Computed values

CaCuP (P63/mmc), +1.5% uniaxial strain along [0001] by GGA-PBEsol => computed band gap Eg 0.00 eV; vs expt.: CaCuP (hexagonal, planar Cu-P sheets, P63/mmc): band gap = 0.9 eV (film, optical transmission and reflection)
tetragonal lead(II) titanate, ε_biax = +2% in the (110) plane by GW (G0W0 from PBE) (remark: doubtful: the step to a band edge, which was taken from another method's bands, may not hold here) => computed band gap Eg 3.87 eV
ordered ZnS0.6Te0.4 (C2, No. 5), uniaxial strain ∥ [010]: +3% by HSE06@PBE => computed band gap Eg 2.44 eV
ordered Mg0.5Zn0.5O (Pm, No. 6), ε_biax = -2.25% in the (001) plane, all other strains zero by LDA => computed band gap Eg 1.91 eV; vs expt.: Mg0.5Zn0.5O (alloy): band gap = 4.5 eV (film)
PbHgS2 (P3m1), on the lattice of PbCdS2 by HSE06@PBE => computed band gap Eg 1.39 eV
ordered Sn0.5Ge2.5N4 (F-43m, No. 216) by HSE06@PBE => computed band gap Eg 2.49 eV
KScSn2O6 (Amm2) by LDA => computed band gap Eg 0.78 eV
Co2IrRu (C2/m, No. 12), uniaxial strain ∥ [010]: -0.8% by GGA-PBE => computed band gap Eg 0.00 eV
PdNiGe2 (Pmc21), -0.75% uniaxial strain along [010] by PW91 => computed band gap Eg 0.00 eV
PbSeSnTe (P4/mmm, No. 123), uniaxial strain ∥ [001]: -3% by GGA-PBE => computed band gap Eg 0.00 eV
orthorhombic ZnGeN2 (Pna21), -0.5% biaxial strain in the (001) plane by PBE0@PBE => computed band gap Eg 3.65 eV; vs expt.: unstrained ZnGeN2 (Pna21): band gap = 3.2 eV
FeSi-type ruthenium monosilicide (P213, No. 198) by HSEsol (remark: doubtful: the step to a band edge, which was taken from another method's bands, may not hold here) => computed band gap Eg 0.63 eV; vs expt.: band gap = 0.31 eV (activated resistivity)
diamond-cubic germanium by HSE06 => computed band gap Eg 0.34 eV
NbS4Te4W3 (Pm, No. 6) by vdW-DF-C09 => computed band gap Eg 0.00 eV
Ga3AlN4 (P3m1), +0.8% uniaxial strain along [0001] by PBE0@PBE => computed band gap Eg 4.24 eV; vs expt.: Al0.25Ga0.75N (alloy): optical gap = 4.2 eV (film, nanostructure, 10 K, approximate absorption edge, waveguide layer in GaN quantum dot heterostructure, photoluminescence excitation)
rutile germanium(IV) oxide, at p = 4.5 GPa by GW (G0W0 from PBE) => computed band gap Eg 3.33 eV; vs expt.: GeO2 (rutile, P42/mnm) at ambient pressure: band gap = 4.68 eV
FeGeSn (Ima2, No. 46), magnetic moments reversed on every other (001) plane by GGA-PBEsol => computed band gap Eg 0.00 eV
ordered Sn0.5Ge0.5 (R3m, No. 160), ε_biax = +2% in the (0001) plane by GGA-PBE => computed band gap Eg 0.00 eV
3R-CuO2Rh by GGA-PBEsol => computed band gap Eg 0.57 eV; vs expt.: optical gap = 1.9 eV (roughly, at an unstated temperature, by diffuse reflectance, on a powder)
Na4MgTe2Cl2 (I4/mmm) by HSE06@PBE => computed band gap Eg 1.43 eV
Al3As2Sb (P3m1, No. 156), with the lattice vectors of Ga3As2Sb by GGA-PBE => computed band gap Eg 0.56 eV
antifluorite dipotassium hexachlororhenate by GGA-PBEsol => computed band gap Eg 0.74 eV
B2PbSc2Se7 (R32, No. 155) by GGA-PBEsol => computed band gap Eg 1.84 eV
SiGeO4 (I41md) by HSE06+D3(BJ)-ATM => computed band gap Eg 5.08 eV